Formula, Space group, System, Method, Result, experiment
ordered LaAl1.5In0.5, Pmm2, -, PBEsol, lowest q = 0 optical phonon frequency ν_opt (minus sign if imaginary) 72.75 cm-1, -
VNbCP, R3m, -, PBE, lowest q = 0 optical phonon frequency ν_opt (minus sign if imaginary) 210.1 cm-1, -
CuLi2As, Fm-3m, using the Li2NaAs cell parameters, PBE+D4, lowest q = 0 optical phonon frequency ν_opt (minus sign if imaginary) -52.79 cm-1, -
KMgAs, P4/nmm, +3% biaxial strain in the (100) plane, PBE, lowest q = 0 optical phonon frequency ν_opt (minus sign if imaginary) 90.83 cm-1, -
PtSnSe2S2, -, "ultrathin sheet, in-plane strain: +3%, biaxial", PBE, lowest q = 0 optical phonon frequency ν_opt (minus sign if imaginary) 85.90 cm-1, -
Hg3S2Te, P3m1, -, PET-OMAD-S (machine-learned potential), lowest q = 0 optical phonon frequency ν_opt (minus sign if imaginary) 16.28 cm-1, -
AgNa2I3, P-3m1, (0001)-plane biaxial strain: -0.8%, PBEsol, lowest q = 0 optical phonon frequency ν_opt (minus sign if imaginary) 40.18 cm-1, -
NbVC, P3m1, -, MACE-MPA-0 (machine-learned potential), lowest q = 0 optical phonon frequency ν_opt (minus sign if imaginary) 166.4 cm-1, -
AgO, P42/mmc, -, PBEsol, lowest q = 0 optical phonon frequency ν_opt (minus sign if imaginary) 118.7 cm-1, -
Pb3S2Se, P-3m1, "+1.5% [0001] uniaxial strain, lateral dimensions fixed", PBEsol, lowest q = 0 optical phonon frequency ν_opt (minus sign if imaginary) 42.44 cm-1, -
MoSSe, P-6m2, -, PBE+D3(BJ), lowest q = 0 optical phonon frequency ν_opt (minus sign if imaginary) 33.41 cm-1, -
Li3As, Fm-3m, -, PBE+D3, lowest q = 0 optical phonon frequency ν_opt (minus sign if imaginary) 206.3 cm-1, -
AuSi4, Ccce, -, PBEsol, lowest q = 0 optical phonon frequency ν_opt (minus sign if imaginary) 21.03 cm-1, -
Na6O2ClI, P4/mmm, -, MACE-MPA-0 (machine-learned potential), lowest q = 0 optical phonon frequency ν_opt (minus sign if imaginary) 65.51 cm-1, -
2H-Ge, -, at 3 gigapascals, PBEsol, lowest q = 0 optical phonon frequency ν_opt (minus sign if imaginary) 44.85 cm-1, -
HfGe2SiO8, Pmmm, -, SevenNet-l3i5 (machine-learned potential), lowest q = 0 optical phonon frequency ν_opt (minus sign if imaginary) 83.17 cm-1, -
VAlTe4, I-4, -, PET-OMat-S (machine-learned potential), lowest q = 0 optical phonon frequency ν_opt (minus sign if imaginary) 39.47 cm-1, -
ordered KBr0.5I0.5, P4/mmm, -, PBE, lowest q = 0 optical phonon frequency ν_opt (minus sign if imaginary) 26.57 cm-1; average high-frequency dielectric constant 3.026, -
ordered GaTe0.5Se0.5, R3m, -, revPBE+D3, lowest q = 0 optical phonon frequency ν_opt (minus sign if imaginary) 46.03 cm-1, -
rutile GeO2, -, at 12 gigapascals, LDA, lowest q = 0 optical phonon frequency ν_opt (minus sign if imaginary) 124.9 cm-1; average high-frequency dielectric constant 4.090; polarization-averaged long-wavelength refractive index 2.022; birefringence (n_e − n_o) 0.081, "GeO2 (P42/mnm) at ambient pressure: electronic permittivity 4.4 (along c); GeO2 (crystalline, 6-coordinated Ge, P42/mnm) at ambient pressure: refractive index 2.016 (at 589 nm, mean over crystal directions if anisotropic); GeO2 (hexagonal, P3121) at ambient pressure: size of the birefringence 0.04"
ZnSiO3, Imm2, -, rigid-ion Morse (force field), lowest q = 0 optical phonon frequency ν_opt (minus sign if imaginary) -25.81 cm-1, -
Pb2Mo, P6222, -, PET-OMat-S (machine-learned potential), lowest q = 0 optical phonon frequency ν_opt (minus sign if imaginary) 34.25 cm-1, -
Sc2Se2Te, -, "sheet, +3.6% biaxial strain in its plane", r²SCAN, lowest q = 0 optical phonon frequency ν_opt (minus sign if imaginary) 55.77 cm-1, -
B2CTe, P3m1, -, LDA, lowest q = 0 optical phonon frequency ν_opt (minus sign if imaginary) 126.2 cm-1, -